crystal; space group; system; method; remark; result; expt.
Sr4Se3O; Pm-3m; -; DFT-PBEsol; -; bulk elastic modulus 50 GPa; -
rock-salt HfN; Fm-3m; -3.6% biaxial strain in the (110) plane, other dimensions held; PET-OMAD-S (machine-learned potential); -; "elastic strain energy 60.71 meV atom⁻¹; average in-plane normal stress (+ tensile, − compressive) -26.59 GPa"; -
LuTl3; Pm-3m; -; DFT-PBEsol; -; average volume per atom 25 Å³ per atom; volume = 24.94 Å³/atom (diffraction)
NaCl-type MgSe; -; -; DFT-PBEsol; -; hole effective mass m_h* harmonically averaged over directions 0.343 m_0; -
HfN4Zr3; I4/mmm; -; DFT-PBEsol; -; resistivity ρ at 300 K 12 uOhm cm; -
hexagonal Si2Y; -; -; DFT (LDA); -; average volume per atom 18 Å³ per atom; volume = 17.71 Å³/atom (diffraction)
AlCdInO4; R3m; -; RPBE; -; computed band gap 0.9 eV; -
cubic CaF2; -; -; GLLB-SC; -; computed direct gap E_g,dir 13.29 eV; smallest direct gap = 12.1 eV (far-UV reflectance)
C3Nb2Ta; P-3m1; -; DFT-PBEsol; -; "C33 560.8 GPa; C44 260.0 GPa; Drude ħω_p (rms average over x, y and z) 7.136 eV; bare in-plane plasma frequency ω_p,ab 7.169 eV; bare c-axis plasma frequency ω_p,c 7.068 eV; ⟨ρλ⟩ (orientational average) 7.913 10⁻¹⁶ Ω m²"; -
AsGa; -; [110] axis strained uniaxially by +1.2%; GW (G0W0 from PBE); -; computed direct gap E_g,dir 1.106 eV; unstrained AsGa (cubic, F-43m): band gap = 1.4 eV (298 K)
rock-salt ScAs; Fm-3m; at 4 GPa; DFT (r2SCAN); -; resistivity ρ at 300 K 14 uOhm cm; ScAs (Fm-3m) at ambient pressure: resistivity = 219 μΩ cm (powder, 300 K, four-lead)
MoPd3; I4/mmm; -; DFT (r2SCAN); -; lowest optical-branch frequency at the BZ center (negative for an imaginary mode) 138.3 cm⁻¹; -
B1 CTa; -; (001) in-plane biaxial strain of +0.8%; DFT-PBEsol; -; "bulk resistivity × MFP, basal plane 6.960 10⁻¹⁶ Ω m²; ρλ product along [001] 7.009 10⁻¹⁶ Ω m²; elastic strain energy 3.556 meV atom⁻¹; average in-plane normal stress (+ tensile, − compressive) 6.435 GPa"; -
α-quartz SiO2; P3121; -0.5% biaxial strain in the (0001) plane; PET-OMat-S+D3(BJ) (machine-learned potential); -; average volume per atom 13 Å³ per atom; unstrained SiO2 (P3121): volume = 12.62 Å³/atom (diffraction)
MgCdSe2; P3m1; -; DFT-PBEsol; -; bulk elastic modulus 50 GPa; -
LiPt; P-6m2; -; DFT-PBEsol; -; resistivity ρ at 300 K 4 uOhm cm; -
fluorite-type AuIn2; -; (111) in-plane biaxial strain of +1%; DFT (r2SCAN); without LO-TO splitting; ω_max(Γ) 119 cm⁻¹; -
rock-salt AsSn; -; -; DFT (r2SCAN); -; bulk elastic modulus 72 GPa; -
Pd; -; (001) in-plane biaxial strain of +1.5%; DFT-PBEsol; -; "bulk resistivity × MFP, basal plane 4.013 10⁻¹⁶ Ω m²; ρλ product along [001] 4.145 10⁻¹⁶ Ω m²; elastic strain energy 2.968 meV atom⁻¹; average in-plane normal stress (+ tensile, − compressive) 1.999 GPa"; -
AlBP2; P-4m2; -; DFT-PBEsol; -; Debye temperature (elastic) 700.6 K; -
IrMoPtW; Pmm2; -; PET-OMat-S (machine-learned potential); -; "Hill-averaged shear modulus G_H 153.7 GPa; polycrystalline Young's modulus (Hill) 391.3 GPa; ν_VRH 0.273; longitudinal wave velocity of the polycrystalline aggregate 5.202 km/s; S-wave velocity of the polycrystalline material 2.909 km/s; Debye temperature (elastic) 388.8 K"; -
AlN; -; -; PBE+D3; -; computed direct gap E_g,dir 4.126 eV; band gap = 6.2 eV (2H, direct)
2H-SnS2; P-3m1; -1.5% biaxial strain in the (0001) plane; r²SCAN+D3(BJ); -; computed direct gap E_g,dir 2.267 eV; unstrained SnS2 (CdI2 type (C6), P-3m1): smallest direct gap = 2.88 eV (direct transition, optical absorption)
hexagonal close-packed Ti; -; (0001) in-plane biaxial strain of +1.6%; DFT-PBEsol; -; strain component in the direction normal to (0001) -1.327 %; -